First-principles data

ordered MoTe$_{1.5}$S$_{0.5}$, 2D sheet, +2.4% in-plane biaxial strain
functional: optB88-vdW
remark: doubtful
CBM depth below vacuum: 4.17 eV

Ge4SSe2Te (space group Pm), +3% uniaxial strain along [010]
functional: GLLB-SC
harmonic average of the effective mass of holes over crystal directions: 0.357 mₑ

Ba2Sr2MoRuO8 (space group Amm2), -2% biaxial strain in the (001) plane
functional: DFT (PBE)
longest Mo–neighbour distance in the first coordination sphere: 2.102 angstrom
strain component in the direction normal to (001): 1.394 %

LaTiAl$_2$O$_6$ (lanthanum titanium aluminum oxide) (space group No. 121)
functional: DFT-LDA
maximum spin magnetic moment on a single atom: 1.010 Bohr magnetons

LaVO$_3$ (lanthanum vanadium oxide) (space group No. 167), +3% shear, axes [11$\bar{2}$0] and [1$\bar{1}$00]
functional: MACE-MPA-0 (machine-learned potential)
remark: doubtful: the cells may differ in a second way, such as a distortion that only some of them made, so their differences needn't come from the stated change
E$_{strain}$: -0.557 meV per atom
tangential stress: 1.530 GPa

ordered PbZr$_{0.5}$Hf$_{0.5}$O$_3$ (space group No. 99)
functional: DFT (PBE)
effective mass of electrons: 0.33 mₑ

LiPtGa$_2$ intermetallic (space group No. 225)
functional: vdW-DF2
volume: 17.0 Å³/atom
experiment: volume 13.87 Å³/atom (diffraction)

CsYNi$_4$As$_4$ (cesium yttrium nickel arsenide) (space group No. 12)
functional: MACE-MPA-0 (machine-learned potential)
min. optical phonon freq. at Γ (imag. as negative): 34.36 1/cm

ordered PbSi$_{0.5}$Ge$_{1.5}$ (space group No. 8)
functional: PET-OMat-S (machine-learned potential)
volume: 29.3 Å³/atom

Al$_2$GaSbAs$_2$ (space group No. 119), under 6 GPa pressure
functional: r2SCAN+D3(BJ)
effective mass of electrons: 0.34 mₑ

Cr$_3$CoAs$_4$ (chromium cobalt arsenide) (space group No. 10)
functional: MACE-MPA-0 (machine-learned potential)
E$_f$: -0.16 eV/atom

AlIn$_2$As$_2$Sb (space group No. 156), (0001) plane strained biaxially by -2.4%, remaining dimensions unchanged
functional: DFT (PBEsol)
E$_{strain}$: 13.96 meV per atom
average in-plane stress (tensile positive): -3.442 GPa

Rb$_4$Mg$_3$MnF$_{12}$ (rubidium magnesium manganese fluoride) (space group No. 166)
functional: PBE+U
E$_f$: -3.40 eV/atom

FeSe (iron selenide) (space group No. 129)
functional: rev-vdW-DF2
remark: doubtful
theoretical density: 6.167 g/cc
mean nearest-neighbor separation: 2.299 angstrom
cell length a: 3.643 angstrom
unit-cell parameter c: 5.471 angstrom
minimum Fe–neighbor distance d$_{min}$: 2.299 angstrom
experiment: density 6.7 g/cm³ (300 K), a = 3.765, c = 5.518 Å (tetragonal)

AuCuBr$_2$ (gold copper bromide) (space group No. 160), under 1.5 GPa pressure
functional: DFT (PBE)
cell length a: 4.002 angstrom
unit-cell parameter c: 21.96 angstrom
theoretical density: 6.874 g/cc
mean nearest-neighbor separation: 2.437 angstrom

ordered In$_{0.6}$Ga$_{0.2}$Al$_{0.2}$As (space group No. 8)
functional: SevenNet-l3i5 (machine-learned potential)
remark: without LO-TO splitting
maximum zone-center phonon frequency (no LO-TO splitting): 323 1/cm